Calculated properties

compound, symmetry, system, functional, remark, result, observed
chalcopyrite magnesium silicon arsenide, -, shear strain of +0.75% between the [100] and [001] directions, CAM-B3LYP, -, calculated Eg^dir 4.470 eV; median photon energy hν for optical transitions 7.667 eV, unstrained MgSiAs2 (I-42d): band gap = 1.83 eV
BaBi2O4, "R-3m, No. 166", -, HSE06+D3, -, lattice constant a 4.010 Å; lattice constant c 30.99 Å; crystallographic density Dx 7.148 g/cm3; mean nearest-neighbour distance 2.188 Å, -
BaZn2As2, P-3m1, +1% biaxial strain in the (0001) plane, TPSSh, -, absorption edge at α = 10 μm⁻¹ 1.974 eV; reflectance at 589 nm 39.88 %; real refractive index (589 nm) 4.294; imaginary refractive index (589 nm) 0.737; real refractive index (193 nm) 1.418; imaginary refractive index (193 nm) 2.403, -
Pd10AlGaAs2, "I4/mmm, No. 139", -, r2SCAN, -, electronic density of states near the Fermi level (within about 0.4 eV) 0.184 states/eV per atom, -
CaGa4O7, "C2/c, No. 15", under uniaxial strain of +0.8% in the [100] direction, GLLB-SC, -, calculated Eg^dir 5.357 eV, -
GeCl2Br2, C2/c, at 1.5 GPa, HSE06+D3, -, calculated Eg 4.61 eV, -
Hf5Ge3, P63/mcm, at 16 GPa, r2SCAN, -, relative volume change -8.851 %, -
carbon diselenide, "R-3c, No. 167", -, SCAN+rVV10, doubtful: it includes the strain energy of another functional's geometry, enthalpy of formation 0.73 eV atom⁻¹, -
Ba4CaO5, "I4/m, No. 87", in the Sr4CaO5 lattice, PBEsol, -, single-crystal elastic constant C33 152.6 GPa; single-crystal elastic constant C44 30.25 GPa; Poisson's ratio (Hill) 0.326; vL (polycrystal) 5.108 km s⁻¹; S-wave velocity of the polycrystalline material 2.596 km s⁻¹; elastic-constant Debye temperature TD 341.9 K, -
BaLuFe2O5, "P4/mmm, No. 123", -, PBEsol+SOC, -, maximum spin magnetic moment on a single atom 2.972 μ_B; magnitude of the largest atomic orbital magnetic moment 0.037 μ_B, -
Co2IrNi3Ga2, P-4m2, "+1.5% biaxial strain in the (001) plane, other dimensions held", CHGNet 0.3.0 (machine-learned potential), doubtful: it relaxed to a cell whose proportions differ from the given one's by over 8%, energy difference ΔE with respect to the unstrained lattice 6.247 meV per atom; mean biaxial stress (tension positive) 5.584 GPa, -
ZrNbMo2S8, "P-6m2, No. 187", -, HSE06+D3(BJ), doubtful: it includes the strain energy of another functional's geometry, enthalpy of formation -1.16 eV atom⁻¹, -
YTaBi2O8, "Immm, No. 71", -, LDA, -, calculated Eg 0.00 eV, -
CoPtF6, P-31c, -, r2SCAN, doubtful, electron band mass 2.01 m₀, -
Ga2AlP2As, "I4/mmm, No. 139", -, BEEF-vdW, without LO-TO splitting, highest optical phonon frequency at Γ 253 1/cm, -
Li7SbO6, "R3, No. 146", -, rVV10, doubtful: it includes the strain energy of another functional's geometry, enthalpy of formation -2.02 eV atom⁻¹, -
Al2B4PAs5, "Cm, No. 8", -, PBEsol, -, orientationally averaged effective hole mass (harmonic average) 0.336 m₀, -
CrPTe3, C2/m, -, LDA, -, net magnetic moment μ 0.55 μB per atom, -
Ti4S6SeTe, P3m1, -, r2SCAN+rVV10, -, V/N 20.6 A^3/atom, -
Hg3Zn2CdSe3Te3, "Cm, No. 8", -, PET-MAD-S 1.6 (machine-learned potential), without LO-TO splitting, highest optical phonon frequency at Γ 204 1/cm, -
B2 cobalt monosilicide, -, -, GW (G0W0@PBEsol), -, electronic density of states near the Fermi level (within about 0.2 eV) 0.858 states/eV per atom; near-EF spin polarization -61.15 %, -
Ti3Au3Zn3Al2Ga, "P-1, No. 2", "P-1 chemical order, 44% hetero-pairs", r2SCAN+SOC, doubtful: it includes the strain energy of another functional's geometry, "E − E(P-1 order, 67% unlike pairs) -1.904 meV per atom", -
RhCu5, "C2/m, No. 12", -, PET-OMat-S (machine-learned potential), without LO-TO splitting, highest optical phonon frequency at Γ 246 1/cm, -
copper gallium telluride, "Pm, No. 6", "(001) in-plane biaxial strain of +1.6%, no out-of-plane cell relaxation", rev-vdW-DF2, -, electronic density of states near the Fermi level (within about 0.2 eV) 0.060 states/eV per atom; energy difference ΔE with respect to the unstrained lattice 3.436 meV per atom; mean biaxial stress (tension positive) 1.320 GPa, -
2H-YCuO2, P63/mmc, -, r2SCAN, -, median photon energy hν for optical transitions 6.785 eV, -
lanthanum tantalate, "Cmc21, No. 36", shear strain of +2.25% between the [001] and [100] directions, PBEsol, -, electron band mass 1.47 m₀, -
CaLaSe2, "P4/mmm, No. 123", -, PBEsol+SOC, without LO-TO splitting, highest optical phonon frequency at Γ 195 1/cm, -
Sr2BiSbO6, "R-3, No. 148", in the Ca2BiSbO6 lattice, HSE06+BSE, -, reflectance at 589 nm 15.61 %; real refractive index (589 nm) 2.306, -
SrLi2Au2Al2, "R-3m, No. 166", in the SrMg2Au2Al2 lattice, HSE06, -, electronic density of states near the Fermi level (within about 0.2 eV) 0.415 states/eV per atom; Voigt–Reuss–Hill shear modulus 8.79 GPa; Young's modulus E in the Hill approximation 23.99 GPa; single-crystal elastic constant C11 83.05 GPa; single-crystal elastic constant C12 40.19 GPa; single-crystal elastic constant C13 17.73 GPa, -
In2Al4P5Sb, "P3m1, No. 156", +1% isotropic strain within the (10-10) plane, HSE06, -, calculated Eg 0.86 eV, -
Zr6GeSi, P-6m2, -, PET-OMAD-S (machine-learned potential), -, lowest optical-branch frequency at the BZ center (negative for an imaginary mode) 60.48 1/cm, -
ErNiO2, "R-3m, No. 166", -, HSE06, not the ground state, net magnetic moment μ 0.50 μB per atom, -